Computed values

formula	space group	system	functional	result	experiment
monoclinic Na2ZnHfO4	C2/m	-	DFT-PBEsol	length of lattice vector a 10.91 Å; b lattice parameter 3.138 Å; unit-cell edge length c 5.444 Å; density 6.376 g/cc; nearest-neighbor distance averaged over all atoms 2.171 Å; lattice parameter β (conventional cell) 98.75 degrees	-
orthorhombic Ti2SiGe	Pmmm	-	DFT-PBEsol	length of lattice vector a 3.626 Å; b lattice parameter 3.771 Å; unit-cell edge length c 4.347 Å; density 5.489 g/cc; nearest-neighbor distance averaged over all atoms 2.616 Å; shortest Ti nearest-neighbour distance 2.616 Å	-
Ti3Ta2Al11	P4mm	-	DFT-PBEsol	length of lattice vector a 3.886 Å; unit-cell edge length c 16.55 Å; density 5.328 g/cc; nearest-neighbor distance averaged over all atoms 2.749 Å	-
BiGaO3	P63/mmc	at 3 GPa	DFT-PBEsol	length of lattice vector a 3.558 Å; density 8.226 g/cc; nearest-neighbor distance averaged over all atoms 2.005 Å; ⟨d⟩ from the Bi site to its 6 NNs 2.346 Å	-
baddeleyite-type NbNO	P2_1/c	+1.5% uniaxial strain along [001]	DFT-PBE	length of lattice vector a 4.983 Å; b lattice parameter 5.028 Å; unit-cell edge length c 5.290 Å; density 6.253 g/cc; nearest-neighbor distance averaged over all atoms 2.007 Å; shortest Nb nearest-neighbour distance 1.987 Å	NbNO (P21/c): a = 4.97, b = 5.033, c = 5.193 Å (298 K, X-ray diffraction, on the paper's own axes)
orthorhombic PtNiGe2	Pmc2_1	+0.5% uniaxial strain along [100]	DFT-PBE	length of lattice vector a 3.616 Å; b lattice parameter 6.051 Å; unit-cell edge length c 5.601 Å; density 10.81 g/cc; nearest-neighbor distance averaged over all atoms 2.426 Å; shortest Pt nearest-neighbour distance 2.470 Å	-
rhombohedral InGaSe2	R3m	-1.6% biaxial strain in the (0001) plane	PBE+D3(BJ)	length of lattice vector a 3.834 Å; unit-cell edge length c 24.63 Å; density 5.441 g/cc; nearest-neighbor distance averaged over all atoms 2.558 Å; shortest In nearest-neighbour distance 2.619 Å; longest In bond length in the first coordination shell 2.620 Å	-
wurtzite ZnS	-	-	DFT-PBE	length of lattice vector a 3.846 Å; unit-cell edge length c 6.307 Å; density 4.005 g/cc; nearest-neighbor distance averaged over all atoms 2.357 Å; shortest S nearest-neighbour distance 2.357 Å; longest S bond length in the first coordination shell 2.362 Å	a = 3.823 Å (298 K, powder X-ray diffraction), density 4.09 g/cm³ (wurtzite 2H, X-ray density)
orthorhombic ScFe10Si2	Immm	-	DFT-PBE	length of lattice vector a 4.717 Å; b lattice parameter 8.182 Å; unit-cell edge length c 8.260 Å	-
monoclinic RuNiGe2	P2_1	-	DFT-PBE	length of lattice vector a 4.756 Å; b lattice parameter 4.832 Å; unit-cell edge length c 4.812 Å; density 9.162 g/cc; nearest-neighbor distance averaged over all atoms 2.448 Å; lattice parameter β (conventional cell) 90.13 degrees	-
monoclinic In3AlSb2As2	C2	+0.8% biaxial strain in the (100) plane	DFT-r2SCAN	length of lattice vector a 13.77 Å; b lattice parameter 6.286 Å; unit-cell edge length c 6.278 Å; density 5.232 g/cc; nearest-neighbor distance averaged over all atoms 2.602 Å; shortest In nearest-neighbour distance 2.661 Å	-
hexagonal V2STe2	P-6m2	spins ferromagnetic	DFT-PBEsol	length of lattice vector a 3.760 Å; unit-cell edge length c 8.696 Å; density 6.069 g/cc; nearest-neighbor distance averaged over all atoms 2.489 Å	-
monoclinic Ga5AlP5As	Cm	at 0.5 GPa	DFT (LDA)	length of lattice vector a 12.93 Å; b lattice parameter 3.823 Å; unit-cell edge length c 10.88 Å; density 4.158 g/cc; nearest-neighbor distance averaged over all atoms 2.293 Å; shortest As nearest-neighbour distance 2.317 Å	-
layered perovskite La2Ag2Ti3O10	-	at 5 GPa	DFT (LDA)	length of lattice vector a 3.771 Å; unit-cell edge length c 27.36 Å; density 6.803 g/cc; nearest-neighbor distance averaged over all atoms 1.963 Å; shortest O nearest-neighbour distance 1.727 Å; longest O bond length in the first coordination shell 1.939 Å	La2Ag2Ti3O10 (I4/mmm) at ambient pressure: a = 3.825, c = 28.884 Å (diffraction)
rhombohedral FeAlO3	R-3	-	PBE+U	length of lattice vector a 4.957 Å; unit-cell edge length c 13.58 Å	-
LuCoB4	Pbam	-	DFT-PBE	length of lattice vector a 5.836 Å; b lattice parameter 11.30 Å; unit-cell edge length c 3.318 Å	-